Computed values

| Crystal | Space group | Case | Functional | Remark | Theoretical band gap [eV] | measured |
|---|---|---|---|---|---|---|
| Ta-Pd-Pt-Ni compound TaPdPtNi | P4/mmm | superlattice, 2/2 stacking | DFT (r2SCAN) | - | 0.00 | - |
| W-Pt-Al-Cu compound W<sub>2</sub>Pt<sub>2</sub>AlCu | P2<sub>1</sub>/m | superlattice, 2/2 stacking | DFT (LDA) | - | 0.00 | - |
| Y-Pt-Pd-In compound YPtPdIn | P6<sub>3</sub>mc | - | MN12-SX | - | 0.00 | - |
| Mg-Pt-Al-Ga compound Mg<sub>2</sub>Pt<sub>2</sub>AlGa | P-6m2 | superlattice, 1/1 stacking | HSE12 | - | 0.00 | - |
| Cu<sub>4</sub>Ge<sub>2</sub>Se<sub>3</sub>S<sub>3</sub> | Pmm2 | superlattice, 1/1 stacking | hybrid DFT (HSE06) | doubtful | 0.26 | - |
| RbBrF | I4/mmm | - | GW (G0W0 from r2SCAN) | - | 5.61 | - |
| La<sub>2</sub>Ir<sub>3</sub>NiAs<sub>2</sub>P<sub>2</sub> | P2 | superlattice, 2/2 stacking | DFT (r2SCAN) | - | 0.00 | - |
| cadmium zinc sulfide CdZnS<sub>2</sub> | R3m | - | DFT (LDA) | - | 1.06 | - |
| Ag2Au | P-3m1 | - | SCAN+rVV10 | - | 0.00 | - |
| Ag-Au-In compound AgAuIn<sub>2</sub> | P2<sub>1</sub>/c | superlattice, 2/2 stacking | DFT (PBEsol) | - | 0.00 | - |
| Pt-Ag compound PtAg<sub>3</sub> | Pm-3m | - | AM05 | - | 0.00 | - |
| Ba4SeSTe2 | Pmm2 | - | hybrid DFT (HSE06) | - | 2.37 | - |
| rock-salt CaO | Fm-3m | - | evGW0@PBEsol | - | 6.38 | band gap 7.0 eV (NaCl type, approximate value) |
| scandium indium oxide ScInO<sub>3</sub> | R3c | - | OFR2 | - | 2.92 | - |
| sodium lithium calcium chloride NaLiCa<sub>2</sub>Cl<sub>6</sub> | R3 | superlattice, 1/1 stacking | MN12-SX | - | 6.49 | - |
| zirconium tantalum niobium nitride ZrTaNbN | P4mm | superlattice, 1/1 stacking | BEEF-vdW | - | 0.00 | - |
| ReSSe | F-43m | - | HSE12 | - | 1.25 | ReSSe (alloy, P-1): optical gap 1.39 eV (exciton peak in optical absorption) |
| In2Au4BiSb | Amm2 | 2 + 2 superlattice | hybrid DFT (HSE06) | - | 0.00 | - |
| Zr-Ti-Ir-Cu compound ZrTiIr<sub>4</sub>Cu<sub>2</sub> | P4/mmm | superlattice, 2/2 stacking | DFT (r2SCAN) | - | 0.00 | - |
| indium oxide In<sub>2</sub>O | - | 2D form, bilayer, parallel stacking, In over O | DFT (LDA) | - | 0.00 | - |
| InSeS | C2/m | - | sX-LDA | - | 1.05 | - |
| Cs<sub>2</sub>Zn<sub>2</sub>AsP | P-3m1 | superlattice, 2/2 stacking | hybrid DFT (HSE06) | - | 0.99 | - |
| Ni3Bi | Pm-3m | - | HISS | - | 0.00 | - |
| TiNb2 | Cmcm | - | BLYP | - | 0.00 | - |
| Pd-Ag-Sn compound Pd<sub>2</sub>AgSn | Fm-3m | - | vdW-DF3-opt2 | - | 0.00 | - |
| V-Pd-Ir-Pt compound VPdIr<sub>2</sub>Pt<sub>2</sub> | C2/m | superlattice, 1/1 stacking | HISS+SOC | - | 0.00 | - |
| cubic inverse perovskite Ca<sub>3</sub>GeO | - | - | hybrid DFT (HSE06) | - | 0.56 | Ca3GeO (Imma): optical gap 0.8 eV (from a Tauc plot for a direct gap, at room temperature, by diffuse reflectance, on a pressed powder) |
| A-Gd<sub>2</sub>O<sub>3</sub> | - | - | DFT (PBEsol) | - | 3.00 | Gd2O3 (Ia-3): band gap 5.4 eV (at an unstated temperature) |
| CaC2-type BaO<sub>2</sub> | - | - | RS-DDH | - | 4.75 | - |
| calcium cadmium zinc sulfide Ca<sub>2</sub>CdZnS<sub>4</sub> | Pmm2 | - | hybrid DFT (HSE06) | - | 3.10 | - |
| barium indium tin hydride BaInSnH | P3m1 | - | DFT (r2SCAN) | - | 0.62 | - |
| delafossite CuAlO2 | R-3m | - | hybrid DFT (HSE06) | - | 3.49 | - |